MgAg₂SiSe₄ (I4̄) | PET-OMat-S (machine-learned potential) | shear modulus (Hill average) 15.85 GPa | Young's modulus (Hill average) 42.83 GPa | elastic constant C11 63.19 GPa | elastic constant C12 41.06 GPa | elastic constant C13 40.71 GPa | elastic constant C33 59.66 GPa
strontium silver phosphide SrAg₄P₂ (R3̄m) | PET-MAD-S 1.6 (machine-learned potential) | shear modulus (Hill average) 21.62 GPa | Young's modulus (Hill average) 58.30 GPa | elastic constant C11 122.0 GPa | elastic constant C12 57.28 GPa | elastic constant C13 34.10 GPa | elastic constant C33 93.16 GPa
Zr₈AsP₃ (I4mm) | MACE-MPA-0 (machine-learned potential) | shear modulus (Hill average) 72.09 GPa | Young's modulus (Hill average) 189.1 GPa | highest zone-centre vibration of the computed cell 317.9 cm⁻¹ | energy of mixing from Zr2As and Zr2P in the P4/nmm structure 7.977 meV/atom | Poisson's ratio (Hill average) 0.312 | longitudinal speed of sound in a polycrystal 6.234 km/s
In2Ga2Al3Sb7 (R3m) | PET-OMat-S (machine-learned potential) | shear modulus (Hill average) 23.15 GPa | Young's modulus (Hill average) 58.77 GPa | elastic constant C11 76.48 GPa | elastic constant C12 27.00 GPa | elastic constant C13 22.28 GPa | elastic constant C33 86.41 GPa
Mg-Ag-Cu compound MgAgCu₂ (I4/mmm) | MACE-MPA-0 (machine-learned potential) | shear modulus (Hill average) 34.41 GPa | Young's modulus (Hill average) 91.14 GPa | elastic constant C11 108.4 GPa | elastic constant C12 73.38 GPa | elastic constant C13 76.42 GPa | elastic constant C33 109.4 GPa
zircon-type hafnium silicate | PBEsol | shear modulus (Hill average) 111.0 GPa | Young's modulus (Hill average) 287.8 GPa | elastic constant C11 441.3 GPa | elastic constant C12 73.41 GPa | elastic constant C13 152.9 GPa | elastic constant C33 491.9 GPa [experiment: Young's modulus 297 GPa (powder, nanoindentation)]
magnesium aluminum nitride Mg₆Al₂N (Fm3̄m) | PET-OMAD-S (machine-learned potential) | shear modulus (Hill average) 30.88 GPa | Young's modulus (Hill average) 77.65 GPa | elastic constant C11 83.19 GPa | elastic constant C12 38.41 GPa | elastic constant C44 38.30 GPa | Poisson's ratio (Hill average) 0.257
magnesium mercury sulfide MgHgS₂ (P4̄m2) | PET-OMAD-S (machine-learned potential) | shear modulus (Hill average) 16.07 GPa | Young's modulus (Hill average) 44.08 GPa | elastic constant C11 86.04 GPa | elastic constant C12 38.35 GPa | elastic constant C13 50.89 GPa | elastic constant C33 63.27 GPa
Ti-Hf-Mo compound Ti₂HfMo₂ (R3̄m) | MACE-MPA-0 (machine-learned potential) | shear modulus (Hill average) 53.57 GPa | Young's modulus (Hill average) 143.6 GPa | elastic constant C11 211.3 GPa | elastic constant C12 109.2 GPa | elastic constant C13 119.2 GPa | elastic constant C33 233.5 GPa
CrW2Ni9 (P-3m1) | MACE-MPA-0 (machine-learned potential) | shear modulus (Hill average) 75.11 GPa | Young's modulus (Hill average) 200.1 GPa | highest zone-centre vibration of the computed cell 235.2 cm⁻¹ | energy of mixing from CrNi3 and WNi3 in the Pm-3m structure -26.98 meV/atom | Poisson's ratio (Hill average) 0.332 | longitudinal speed of sound in a polycrystal 5.189 km/s
rock-salt SnAs (Fm-3m), at 3 GPa | PET-OMAD-S (machine-learned potential) | shear modulus (Hill average) 31.61 GPa | Young's modulus (Hill average) 84.09 GPa | elastic constant C11 163.2 GPa | elastic constant C12 42.23 GPa | elastic constant C44 19.83 GPa | Poisson's ratio (Hill average) 0.330
Ti₂Pd₂GeSi (R3m) | SevenNet-l3i5 (machine-learned potential) | shear modulus (Hill average) 38.18 GPa | Young's modulus (Hill average) 104.8 GPa | elastic constant C11 194.3 GPa | elastic constant C12 113.8 GPa | elastic constant C13 107.1 GPa | elastic constant C33 195.8 GPa